Computed values

## delta-WN
HSE03 results
electronic density of states near the Fermi level (within about 0.2 eV): 0.452 states/eV per atom
avg. Fermi velocity vF: 8.034 10⁵ m/s

## monoclinic SiF₄ in C2/c, monoclinic, with the lattice vectors of GeF₄
MGGAC results
computed minimum direct energy gap: 9.496 eV

## trigonal TlGaSSe in P3m1, trigonal, uniaxial strain ∥ [1-100]: +1.5%
B1WC results
remark: doubtful: the step to a band edge, which was taken from another method's bands, may not hold here
computed band gap: 0.85 eV

## CaPt3Si2 in P6/mmm, on the lattice of CaNi3Si2
r²SCAN results
computed band gap: 0.00 eV

## tetragonal Nb₈Ru in I4/mmm, tetragonal, uniaxial strain ∥ [100]: +1%
GGA-PBEsol results
electronic density of states near the Fermi level (within about 0.2 eV): 0.941 states/eV per atom
elastic strain energy: 1.065 meV per atom
uniaxial stress (tension positive): 2.006 GPa

## tetragonal V₅Pd in P4/mmm, tetragonal
GGA-PBEsol results
E_form: -0.09 eV/atom

## monoclinic NaSr₂Fe₂N₃ in C2/c, monoclinic, uniaxial strain ∥ [100]: -4.5%
GGA-PBEsol results
remark: doubtful: the gap is so narrow that the bands may be inverted
electron effective mass m*: 2.82 m_e

## rhombohedral ordered Sc₀.₅In₀.₅N in R-3m, rhombohedral
GGA-PBEsol results
atomic volume: 11.9 Å³ per atom

## MoW6 in C2/m, at 6 GPa
WC results
computed band gap: 0.00 eV

## Zn3Sn2Se5 in I4/mmm
PET-OMat-S (machine-learned potential) results
atomic volume: 22.9 Å³ per atom

## tetragonal NbO₂ in I4₁/amd, tetragonal
HISS results
atomic volume: 11.6 Å³ per atom
experimental value: NbO2 (I41/a): volume 11.69 Å³/atom (diffraction)

## orthorhombic ordered NbPdGe₀.₅Si₀.₅ in Pmc2₁, orthorhombic
HSE06 results
electronic density of states near the Fermi level (within about 0.4 eV): 0.423 states/eV per atom

## tetragonal ordered Ba₀.₅Ca₀.₅HfO₃ in P4/mmm, tetragonal
MS2 results
remark: doubtful: it includes the strain energy of another functional's geometry
E_form: -3.49 eV/atom

## orthorhombic PtAu₂Fe₄ in Cmmm, orthorhombic
MS-B86bl results
magnetization M: 1.68 μ_B/atom

## tetragonal Mn₂Fe₃Pd₂Ni₃ in P4/mmm, tetragonal
HSE06 results
computed band gap: 0.00 eV

## hexagonal Ti₄CdC₂As in P-6m2, hexagonal
r²SCAN results
atomic volume: 14.2 Å³ per atom

## BeZnPb2As4 in I-42m, on the lattice of BeZnSn2As4
HSE06 results
computed band gap: 0.00 eV

## monoclinic HfSi₄C₄Sn in Cm, monoclinic, (001) in-plane biaxial strain of +3%, no out-of-plane cell relaxation
r²SCAN results
mean nearest-neighbour (NN) spacing: 1.966 Å
shortest bond length from Si to its first coordination sphere: 1.874 Å
longest center-to-vertex distance in the Si coordination polyhedron: 1.970 Å

## orthorhombic Sc₃HfN₄ in Cmmm, orthorhombic
r²SCAN results
computed band gap: 0.00 eV

## tetragonal Y₂SiCrO₈ in I-4, tetragonal
r²SCAN results
electron effective mass m*: 3.37 m_e

## CaAg2S2 in I41/amd
SevenNet-0 (machine-learned potential) results
incompressibility: 45 GPa

## rhombohedral IrCoSi₄ in R-3m, rhombohedral
r²SCAN results
electronic density of states near the Fermi level (within about 0.4 eV): 0.319 states/eV per atom

## trigonal RuCoCu₂Al₆ in P3m1, trigonal
HSE06 results
E_form: -0.40 eV/atom

## monoclinic C₂H₄O₂SSe in Pc, monoclinic
PET-OMat-S+D3(BJ) (machine-learned potential) results
lowest optical phonon frequency at Γ (imaginary shown as negative): 52.33 cm-1

## monoclinic C₈H₈Cl₄ in P2₁/c, monoclinic
HSEsol+SOC results
computed minimum direct energy gap: 4.938 eV
harmonic mean of the directional hole effective masses: 1.819 m_e

## GdPdGa in P-62m
GGA-PBEsol results
remark: without LO-TO splitting
highest optical phonon frequency at Γ: 188 cm-1

## monoclinic KTlO in C2/m, monoclinic
N12 results
atomic volume: 23.8 Å³ per atom
experimental value: volume 23.41 Å³/atom (diffraction)

## monoclinic ordered MgNi₅As₁.₅P₀.₅ in C2, monoclinic, ε_biax = -1.5% in the (010) plane
HSEsol results
atomic volume: 12.4 Å³ per atom

## Pd5Ni in P-62m
HSE06 results
magnetization M: 0.50 μ_B/atom

## KInF3 in R-3
r²SCAN results
c33: 37.97 GPa
c44: 6.20 GPa
Poisson's ratio (Voigt–Reuss–Hill average): 0.389
vL (polycrystal): 3.481 km/s
transverse acoustic velocity vT in polycrystalline form: 1.482 km/s
ΘD (elastic): 188.7 K

## MgHgTe2 in C2/c
SCAN+rVV10 results
E_form: -0.50 eV/atom

## tetragonal Mg₂AgAlTe₄ in I-42m, tetragonal
HSE06 results
E_form: -0.76 eV/atom